Computed values

rock-salt LaP (space group Fm-3m), +2.4% biaxial strain in the (001) plane, other dimensions held by RPBE (remark: without LO-TO splitting) => highest zone-center phonon 165 cm-1
TiTaSeTe₃ (space group P3m1) by vdW-DF2 => calculated band gap 0.00 eV
cubic perovskite ScRh₃B by PBE => volume 14.0 Å³/atom [measured: volume = 13.56 Å³/atom (diffraction)]
InAl₂As₃ (space group P3m1) by SevenNet-l3i5 (machine-learned potential) (remark: without LO-TO splitting) => highest zone-center phonon 340 cm-1
NaH₂P₃O₉ (space group P1̄) by SevenNet-l3i5 (machine-learned potential) => lowest optical phonon at the zone centre (negative if imaginary) 71.69 cm⁻¹
WTiO4 (space group Pmmm), +1.5% biaxial strain in the (100) plane by PBEsol => density of states within about 0.4 eV of the Fermi level 0.429 states/eV per atom, energy relative to the unstrained cell 6.032 meV/atom, mean in-plane stress, positive in tension 6.135 GPa
ordered Hf₀.₅Zr₀.₅O₂ (space group Pmmn), +2% [010] uniaxial strain by BLYP => energy relative to the unstrained cell 2.529 meV/atom, uniaxial stress, positive in tension 3.565 GPa
PtNi₅Si₃ (space group Amm2) by PET-OMat-S (machine-learned potential) (remark: doubtful: it relaxed to a cell whose proportions differ from the given one's by over 8%) => bulk modulus 188 GPa